Computed values

crystal & symmetry & functional & formation energy [eV per atom] & experiment \\
\hline
SnGeS2 & R3m & r²SCAN & -0.28 & - \\
Pt2Ge6Ir2S7 & Cmc21 & r²SCAN & -0.57 & - \\
Ca2BrF2 & P4mm & optB86b-vdW & -3.08 & - \\
Cs2TlInF6 & Fm-3m & r²SCAN & -2.77 & - \\
Cu3TiS4 & P-43m & GGA-PBEsol & -0.65 & - \\
Cs3GeI3Br2 & Amm2 & r2SCAN+rVV10 & -1.42 & - \\
TlSbS2 & R-3m & HSE & -0.29 & - \\
RaBeCl4 & C2/m & r2SCAN+rVV10 & -2.35 & - \\
NaY2PS2 & P-3m1 & r²SCAN & -2.05 & - \\
NaCaBi & P63/mmc & r²SCAN & -0.83 & - \\
Ca3MgSi2 & P21/m & LAK & -0.43 & - \\
CaHfMnH6 & F-43m & r²SCAN & -0.35 & - \\
Sn2BrF3 & P-3m1 & r2SCAN+rVV10 & -2.03 & - \\
Li3(NH2)2Br & Immm & HSE06+D3 & -0.77 & - \\
GeCl2 & P4122 & rev-vdW-DF2 & -0.92 & - \\
NaLiTe & P4/nmm & r2SCAN+rVV10 & -1.16 & - \\
Be2GeO4 & R-3 & r²SCAN & -2.49 & - \\
Zn2NF & P212121 & r2SCAN+rVV10 & -1.03 & - \\
PON & Pmmn & r²SCAN & -0.95 & PON (alloy, I-42d): formation enthalpy -371.7 kJ/mol (298 K, high-temperature solution calorimetry in sodium molybdate melt) \\
KNaSe2S & P21 & r2SCAN+rVV10 & -0.87 & - \\
SrHg2BeS4 & I-42m & r²SCAN & -0.95 & - \\
Ca3Ir4Ga4 & I-43m & r²SCAN & -0.66 & - \\
ordered Cd0.5Zn0.5O2H2 & P-3m1 & r2SCAN+rVV10 & -1.21 & - \\
LiMg2In & Fm-3m & GGA-PBE & -0.16 & - \\